{"compound": "dhcp Al", "space_group": "P63/mmc", "system": "(10-10) surface, 4.9 Å film", "method": "DFT (r2SCAN)", "E_vac − EF [eV]": 4.17, "experimental value": "Al (fcc, Fm-3m): work function 4.08 eV"}
{"compound": "TiSnO4", "space_group": "Pmn21, #31", "system": "(100) facet, t_film = 4.6 Å", "method": "DFT (PBEsol)", "mean nearest-neighbour distance [Å]": 1.869, "geometric slab thickness excluding atomic radii [Å]": 3.803, "shortest interatomic distance [Å]": 1.776}
{"compound": "rhombohedral Al4C3", "space_group": "R-3m", "system": "(11-20) surface, 6.7 Å film", "method": "PET-MAD-S 1.6 (machine-learned potential)", "surface energy per unit area [J/m2]": 1.95}
{"compound": "TaW", "space_group": "P2/m, #10", "system": "Nb-for-Ta substitution (next to 2 Ta and 6 W), site fraction 1/16", "method": "DFT (r2SCAN)", "DOS within ~0.4 eV of EF [states/eV per atom]": 0.727}
{"compound": "BaPd2PAs", "space_group": "P4mm, #99", "system": "Sr-for-Ba substitution, with 16.7% strontium", "method": "DFT (PBE)", "remark": "doubtful", "DOS within ~0.4 eV of EF [states/eV per atom]": 0.400}
{"compound": "ordered PtGe0.5Si0.5", "space_group": "Pmn21, #31", "system": "(100) facet, t_film = 5.5 Å", "method": "WC", "E_vac − EF [eV]": 4.76}
{"compound": "YTaC2", "space_group": "R-3m, #166", "system": "(11-20) facet, t_film = 8.1 Å", "method": "DFT (PBE)", "remark": "doubtful: it includes the strain energy of another functional's geometry", "surface energy per unit area [J/m2]": 2.46}
{"compound": "NbWS4", "space_group": "P-6m2, #187", "method": "DFT (r2SCAN)", "DOS within ~0.4 eV of EF [states/eV per atom]": 0.348}
{"compound": "CsTlI2", "space_group": "P-3m1, #164", "system": "(10-10) facet, t_film = 18.0 Å", "method": "DFT (PBE)", "EA [eV]": 2.68}
{"compound": "NbMoS4", "space_group": "R3m", "system": "neutral S interstitial, 24-atom cell", "method": "PBE+D3(BJ)", "DOS within ~0.4 eV of EF [states/eV per atom]": 0.207}
{"compound": "HfRu", "system": "(110) film, about 11 Å thick, with Be for the outermost Hf", "method": "DFT (PBEsol)", "calculated Eg [eV]": 0.00}
{"compound": "TiPtSe3Te", "space_group": "Pm, #6", "system": "2D sheet, 1-layer slab", "method": "r2SCAN+D3(BJ)", "remark": "doubtful", "valence band maximum below the vacuum level [eV]": 4.94}
{"compound": "CaHF", "space_group": "F-43m", "system": "(110) surface, 7.6 Å film", "method": "DFT (PBEsol)", "valence band maximum below the vacuum level [eV]": 4.90}
{"compound": "Mo3CrN4", "space_group": "P-3m1, #164", "system": "(10-10) facet, t_film = 9.7 Å", "method": "DFT (PBEsol)", "remark": "doubtful", "DOS within ~0.2 eV of EF [states/eV per atom]": 0.569}
{"compound": "omega-phase Hf", "system": "(0001) facet, t_film = 7.1 Å", "method": "revPBE", "remark": "doubtful: it includes the strain energy of another functional's geometry", "surface energy per unit area [J/m2]": 1.57}
{"compound": "Ta6Mo", "space_group": "C2/m", "system": "(001) surface, 7.2 Å film", "method": "DFT (PBEsol)", "mean nearest-neighbour distance [Å]": 2.710, "geometric slab thickness excluding atomic radii [Å]": 5.855, "shortest interatomic distance [Å]": 2.671}
{"compound": "TiPtSi2", "space_group": "Pmn21, #31", "system": "Ge-for-Si substitution (site 1 of 2), with 25% germanium", "method": "DFT (PBE)", "cell parameter a [Å]": 3.595, "b [Å]": 5.555, "unit-cell parameter c [Å]": 6.352, "avg. dopant–NN distance (8 neighbors) [Å]": 2.639, "per-atom volume change ΔV/V0 [%]": 2.104}
{"compound": "TaS2", "system": "Sb substituting for Ta in a sheet, 1 in 12", "method": "DFT (PBEsol)", "remark": "doubtful", "substitutional energy [eV]": 3.15}
{"compound": "Cd3Zn3S4Se2", "space_group": "P3m1, #156", "method": "DFT (PBE)", "calculated width of the largest electronic gap close to EF [eV]": 0.675, "calculated HOMO-LUMO energy gap ΔEHL [eV]": 0.675}
{"compound": "ordered ZnS0.6Se0.2Te0.2", "space_group": "Imm2, #44", "system": "(100) facet, t_film = 5.9 Å", "method": "DFT (PBEsol)", "surface energy per unit area [J/m2]": 0.46}
{"compound": "fcc Pb", "method": "DFT (PBEsol)", "volume [Å³/atom]": 30.3, "experimental value": "volume 30.33 Å³/atom (diffraction)"}
{"compound": "GeSb2Te4", "system": "Br-for-Te substitution (3-fold site) in a sheet, with 6.25% bromine", "method": "DFT (PBEsol)", "remark": "doubtful", "E_vac − EF [eV]": 3.97}
{"compound": "ScCu2InO4", "space_group": "C2/m, #12", "system": "(010) facet, t_film = 4.9 Å", "method": "PBEsol+U", "calculated lowest direct band-gap energy E_dir [eV]": 0.941}
{"compound": "TiNbSiGe", "space_group": "Cm, #8", "system": "(010) facet, t_film = 5.4 Å", "method": "DFT (PBE)", "DOS within ~0.2 eV of EF [states/eV per atom]": 0.582}
{"compound": "RuCoAl12", "space_group": "Amm2", "system": "neutral Al vacancy (next to 9 Al and 2 Ru), 28-atom cell, from the pure elements", "method": "DFT (PBE)", "formation energy [eV]": 0.90}
{"compound": "HfSn2GeO8", "space_group": "Pmmm, #47", "method": "DFT (PBEsol)", "hole effective mass (harmonic mean over directions) [m_0]": 1.739}
{"compound": "TiSnS4", "space_group": "C2/m, #12", "system": "2D sheet, layer count 3", "method": "PBE+D3(BJ)", "energy of cleavage [J/m2]": 0.43}
{"compound": "cubic CdTe", "system": "Ga-for-Cd substitution, site fraction 1/16", "method": "DFT (PBEsol)", "cell parameter a [Å]": 6.498, "avg. dopant–NN distance (4 neighbors) [Å]": 2.776, "per-atom volume change ΔV/V0 [%]": 0.036}
{"compound": "beta-tin Si", "space_group": "I41/amd", "system": "In substituting for Si, 6.25% In", "method": "DFT-LDA", "remark": "doubtful", "DOS within ~0.4 eV of EF [states/eV per atom]": 0.324}
{"compound": "Hg2MgSTe2", "space_group": "Imm2, #44", "system": "(100) facet, t_film = 6.7 Å", "method": "hybrid DFT (HSE06)", "calculated Eg [eV]": 1.39}
{"compound": "ordered Hf0.5Ti0.5C", "space_group": "R-3m, #166", "system": "(10-10) facet, t_film = 5.5 Å", "method": "DFT-LDA", "DOS within ~0.2 eV of EF [states/eV per atom]": 0.648}
{"compound": "alpha-cristobalite GeO2", "space_group": "P41212, #92", "system": "(100) facet, t_film = 7.4 Å", "method": "DFT (PBE)", "EA [eV]": 5.12}